Computed values

formula & space group & system & theory & remark & theoretical direct band gap [eV] & lab value \\
\hline
monoclinic Ge1 O6 Si2 & C2 & uniaxial [001] strain of +2% & PBE+D3(BJ) & - & 4.721 & - \\
SnSiO4 & P2 & - & PBEsol0 & - & 5.155 & - \\
monoclinic N4 Nb1 O4 Ta3 & Cm & biaxial ε$_∥$ = +3%, (001) plane & HSE06@PBE & - & 3.472 & - \\
3C-SiC & F-43m & - & PBEsol0 & - & 6.491 & smallest direct gap = 6.0 eV (3C, 298 K) \\
hexagonal Ga1 In1 S1 Se1 & P$\bar{6}$m2 & uniaxial [1$\bar{1}$00] strain of -3% & HSE06@PBE & - & 1.521 & - \\
trigonal Ba2 O9 Sn3 Sr1 & P$\bar{3}$m1 & - & DFT-LDA & - & 0.626 & - \\
tetragonal Cs2 I6 Pb1 Sn1 & P4/m & - & HSE06@PBE & - & 0.953 & Cs2 I6 Pb1 Sn1 (alloy, Pnma): band gap = 1.35 eV (film, optical absorption onset) \\
AuAgO8Cl2 & R3m & on the lattice of AuAgO8Br2 & PBE+D3(BJ) & - & 1.411 & - \\
monoclinic Ge4 N8 Si1 Sn1 & C2/m & - & HSE06@PBE & - & 2.389 & - \\
alpha-iron(III) oxide & - & - & TPSS & doubtful: the run may have ended in a false, metastable or unconverged electronic or spin state & 0.950 & smallest direct gap = 2.58 eV (corundum, photoelectrochemical spectral response) \\
P-gold monobromide & - & - & GW (G0W0 from PBE) & - & 2.592 & - \\
trigonal Cl1 P1 Zr1 & P3m1 & biaxial ε$_∥$ = +0.8%, (0001) plane & HSE06@PBE & - & 2.818 & - \\